[GFN1-xTB (tight binding)] HfTi3O8 in Cmmm, +4.5% biaxial strain in the (010) plane: effective mass of electrons = 1.64 mₑ
[r2SCAN+rVV10] Sn4SSe3 in P-1 (remark: doubtful: the k-mesh, or the interpolation on it, may be too coarse): formation enthalpy = -0.5 eV atom⁻¹
[DFT (PBE)] Ge2N2O in Imm2, -3% uniaxial strain parallel to [010]: a = 3.097 Å, length of lattice vector b = 9.049 Å, c-axis length = 4.991 Å, ρ_calc = 4.495 g/cm^3, mean nearest-neighbor separation = 1.804 Å, minimum first-shell coordination distance d_min of Ge = 1.775 Å
[DFT (PBEsol)] MgCdZnO3 in Cm: minimum first-shell coordination distance d_min of O = 1.964 Å, d_max from O to its first coordination shell = 2.199 Å
[LAK] Ga6N2As3Sb in P3m1: V/N = 21 A^3/atom
[DFT (PBE)] GeSi3O8 in Cmmm: theoretical minimum direct band gap = 3.570 eV
[DFT (PBEsol)] CeO2 in P4_2/mnm: softest optical mode frequency at q = 0 (negative if unstable) = 60.01 cm^-1, average high-frequency dielectric constant = 6.295 [observed: CeO2 (fluorite, Fm-3m): electronic permittivity = 5.31]
[SevenNet-l3i5 (machine-learned potential)] Hf3SiO8 in P2/m: V/N = 12 A^3/atom
[HSE06@PBE] GaAl7N8 in P4/mmm: theoretical minimum direct band gap = 4.605 eV
[MEAM (force field)] Mn3Co5 in Im-3m: bulk modulus B0 = 183 GPa
[PBE+D3(BJ)] Zn3Sn5O8 in P4mm: ρ_calc = 5.630 g/cm^3, mean nearest-neighbor separation = 2.144 Å, a = 3.889 Å, c-axis length = 17.89 Å, average Zn-site bond length (4 nearest neighbors) = 2.007 Å
[r2SCAN meta-GGA] CrN in I4/mmm: Debye characteristic temperature from elastic data = 891.1 K
[DFT-LDA] ScNbO4 in P-4m2: ρ_calc = 5.514 g/cm^3, mean nearest-neighbor separation = 1.999 Å, a = 3.458 Å, c-axis length = 5.085 Å, average Sc-site bond length (4 nearest neighbors) = 2.034 Å
[PBE+D3(BJ)] In3GaSe4 in P3m1: hole effective mass (harmonic mean over directions) = 0.122 mₑ, Hill shear modulus = 15.01 GPa, Hill-averaged Young's modulus = 38.06 GPa, single-crystal elastic constant C11 = 67.75 GPa, single-crystal elastic constant C12 = 20.96 GPa
[DFT (PBEsol)] CuBr in P6_3mc: V/N = 22 A^3/atom [observed: volume = 23.77 Å³/atom (diffraction)]
[PBE+D3(BJ)] rock-salt LiBr in Fm-3m, at 1.5 GPa: V/N = 19 A^3/atom [observed: LiBr (Fm-3m) at ambient pressure: volume = 20.81 Å³/atom (diffraction)]